Calculated properties

* Ag4Zn2SiGeSe4Te4 [C2]: HSE06 theoretical lowest direct band-gap energy E_dir 1.374 eV, hole effective mass m_h* harmonically averaged over directions 0.280 m_0
* CoMoPt6 [P4/mmm]: HSE06 (remark: not the ground state) near-Fermi-level density of states (DOS, window half-width ≈ 0.4 eV) 0.566 states/eV per atom, maximum spin magnetic moment on a single atom 2.222 Bohr magnetons
* As7BiS12 [Pm]: HSE06+D3(BJ) theoretical band gap 1.6 eV
* Cu2NiSn [P4/mmm], -3% [110] uniaxial strain: PBEsol+DMFT largest lasting magnetic moment of any d shell in the paramagnetic regime 0.056 Bohr magnetons, largest instantaneous d-shell moment m_inst 0.929 Bohr magnetons, quasiparticle mass enhancement factor m*/m_b 1.148
* ilmenite O3SnZn: PBEsol 50th-percentile optical transition energy 7.972 eV
* C2NbSi [R3m]: vdW-DF-cx ΔH_f 0.1 eV per atom
* ordered Ga0.4Al0.6P [Cm], same cell size and shape as Ga2Al3As5: HSE06 average distance from each atom to its closest neighbor 2.456 Å, ⟨d⟩ from the P site to its 4 NNs 2.458 Å
* K2SnAs2 [Ibam], +0.8% uniaxial strain along [010]: r²SCAN volume 34 Å³ per atom
* ordered Cd0.5Hg0.5O [I-42d]: PBEsol volume 17 Å³ per atom [observed: Cd0.5Hg0.5O (C2/m): volume 15.04 Å³/atom (diffraction)]
* TaPt6Sb [P4/mmm]: HSE06 volume 16 Å³ per atom
* Au4Pd4Zr [I4/mmm]: PET-OMat-S (machine-learned potential) volume 17 Å³ per atom
* FeIr2Zn [R-3m], collinear uudd ordering: r²SCAN magnetization M 0.0 μB per atom
* AgPd2Zr [P63/mmc]: r²SCAN elastic modulus C33 218.5 GPa, elastic modulus C44 25.81 GPa, ν (Hill average) 0.391, longitudinal sound velocity v_l (polycrystalline) 4.517 km s⁻¹, transverse elastic wave velocity in the polycrystal 1.912 km s⁻¹, θ_D from elastic constants 246.0 K
* O9Pb3RuTiZr [Amm2]: HSE06 theoretical band gap 0.0 eV
* ordered Ga0.5Al0.5Ni [Fm-3m]: LDA volume 11 Å³ per atom
* ordered Zr0.75Ti0.25As [P3m1], pressurized to 5 GPa: PBEsol volume 18 Å³ per atom
* Hg2SiTe4 [P1]: r²SCAN (remark: doubtful: it includes the strain energy of another functional's geometry) ΔH_f -0.1 eV per atom
* Pd [Fm-3m]: r²SCAN cell length a 3.914 Å, density 11.79 g/cm3, average distance from each atom to its closest neighbor 2.768 Å, shortest center-to-vertex distance in the Pd coordination polyhedron 2.768 Å, maximum first-shell bond length around palladium 2.768 Å [observed: a = 3.891 Å, density 12 g/cm³ (cubic, 293 K)]
* As2In3La [P-3m1]: PBEsol ΔH_f -0.4 eV per atom
* Cd2FePt3 [P4/mmm]: SOGGA near-Fermi-level density of states (DOS, window half-width ≈ 0.2 eV) 0.536 states/eV per atom, spin polarization near the Fermi level -43.29 %, maximum spin magnetic moment on a single atom 2.992 Bohr magnetons
* S3Se2TeTi3 [P3m1], same cell size and shape as Hf3S3Se2Te: PBEsol+DMFT largest lasting magnetic moment of any d shell in the paramagnetic regime 0.000 Bohr magnetons, largest instantaneous d-shell moment m_inst 1.486 Bohr magnetons
* Zn3WN4 [I-42m]: MACE-MPA-0 (machine-learned potential) volume 12 Å³ per atom
* Ca4Pb2Zn [R-3m]: r²SCAN ΔH_f -0.6 eV per atom
* LuN4O2ScTa2 [Fmm2]: r²SCAN volume 12 Å³ per atom
* GaNbO4 [Cmmm]: TASK average electron effective mass 0.72 m_0
* ordered In0.75Al0.25P0.75As0.25 [P3m1], (0001) biaxial strain, ε_∥ = -2.25%, ε_⊥ = 0: TASK average electron effective mass 0.35 m_0
* FeLu4Mg3 [P4/mmm], same cell size and shape as Lu4FeZn3: HSE06 near-Fermi-level density of states (DOS, window half-width ≈ 0.2 eV) 0.539 states/eV per atom
* AsCd4CsN2 [P4/mmm]: PET-MAD-S 1.6 (machine-learned potential) Hill-averaged shear modulus G_H 14.53 GPa, Hill-averaged Young's modulus 39.10 GPa, elastic modulus C11 107.6 GPa, elastic modulus C12 24.58 GPa, elastic modulus C13 15.92 GPa, elastic modulus C33 64.68 GPa
* CrS2 [Fd-3m]: HSE06 magnetization M 0.8 μB per atom
* Sb5Te2 [I4/mmm]: rev-vdW-DF2 ΔH_f 0.2 eV per atom
* Sr2FeIr4Ge3 [P-4m2], -1.5% uniaxial strain along [110]: PBEsol volume 18 Å³ per atom
* BeCd2Pb2Se5 [Cm]: HSE06 ΔH_f -0.6 eV per atom